[HSE06] B2 RuAl (Pm-3m), +1.5% biaxial strain in the (110) plane, other dimensions held: calculated band gap = 0.00 eV; vs experimental value: unstrained RuAl (Pm-3m): band gap = 0 eV (metallic, no gap)
[r2SCAN] CdO (Fm-3m), -0.8% uniaxial strain along [001] (remark: doubtful: the gap is so narrow that the bands may be crossed or inverted): calculated band gap = 0.07 eV; vs experimental value: unstrained CdO (rock-salt, Fm-3m): band gap = 0.8 eV (298 K, indirect)
[r²SCAN+rVV10] NiAu4In (P4/mmm), on the lattice of NiAu4Ag: calculated band gap = 0.00 eV
[r2SCAN] TaCoSi (F-43m): calculated band gap = 1.46 eV
[HSE06] Al3BP4 (P-4m2): calculated band gap = 1.74 eV
[HLE16] ordered In0.25Al0.75P0.75Sb0.25 (P3m1): calculated band gap = 0.90 eV
[rSCAN] tetragonal TlInTe2 (I4/mcm), at 3 GPa: calculated band gap = 0.41 eV; vs experimental value: TlInTe2 (I4/mcm) at ambient pressure: band gap = 0.86 eV (indirect)
[DD-RSH-CAM] double perovskite Ba2ZnWO6, (110) in-plane biaxial strain of +1.2%: calculated band gap = 5.59 eV
[HISS] ordered In0.5Ga0.5As (Cm), (001) in-plane biaxial strain of +0.75%: calculated band gap = 1.05 eV; vs experimental value: In0.5Ga0.5As (alloy): band gap = 0.8 eV (polycrystal, 100 K, direct, n = 5e16 to 2.5e18 cm-3, photoconductivity)
[AM05] ordered KBr0.5I0.5 (R-3m): calculated band gap = 3.84 eV
[DD-r²SCANH] perovskite BiInO3 (Pna21), (001) biaxial strain, ε∥ = +2.4%, ε⊥ = 0: calculated band gap = 4.69 eV
[SOGGA11-X] Cd2TlPN4 (Pmn21): calculated band gap = 2.65 eV
[MN12-SX] ordered BaGe0.5Si0.5N2 (I-4): calculated band gap = 3.47 eV
[HSE06] ordered Ta3.5Nb0.5Pt (Amm2): calculated band gap = 0.00 eV
[WC] PtCuPTe2 (Cmc21): calculated band gap = 0.00 eV
[rev-vdW-DF2] Au3Cu5 (Cmmm), under 3 GPa pressure: calculated band gap = 0.00 eV
[HSE03] CoNi2Al3 (P-3m1): calculated band gap = 0.00 eV
[HSE03] WTiSi4 (P4/nmm): calculated band gap = 0.00 eV
[r2SCAN] LaTaTe4 (Cmc21): calculated band gap = 0.00 eV
[LDA] Mg2BrI3 (Pm): calculated band gap = 3.35 eV
[r2SCAN] SrAlO3 (Pm-3m), [110]–[001] shear strain: +4.5%: calculated band gap = 0.00 eV
[PBEsol] ordered ReS0.5Se0.5Te (R3m): calculated band gap = 0.00 eV
[HISS] Ga5P3Sb2 (R3m), +3% biaxial strain in the (11-20) plane: calculated band gap = 0.26 eV
[optB88-vdW] C11b Cr2Al (I4/mmm), +0.8% biaxial strain in the (110) plane: calculated band gap = 0.00 eV
[M06-2X] GaAlO3 (R3m), at 1 GPa: calculated band gap = 8.07 eV; vs experimental value: GaAlO3 (alloy, R-3c): band gap = 6.45 eV (film, XPS energy-loss onset)
[r2SCAN] Al2NP (Pmc21), at 8 GPa: calculated band gap = 1.03 eV
[HSEsol] ordered Ga0.2Al0.8P0.2Sb0.8 (R3m), (0001) in-plane biaxial strain of +3%: calculated band gap = 0.61 eV
[HSE06] rock-salt TaC (Fm-3m), -0.8% biaxial strain in the (110) plane: calculated band gap = 0.00 eV
[r2SCAN] CsAcF4 (P4/mmm): calculated band gap = 6.73 eV
[HSE06] MgGeBi2 (I-42d): calculated band gap = 0.00 eV
[HSE12s] MoIr5 (Cmmm), at 12 GPa: calculated band gap = 0.00 eV
[sX-LDA] Rb2PdH2 (I4/mmm), on the lattice of Cs2PdH2: calculated band gap = 1.60 eV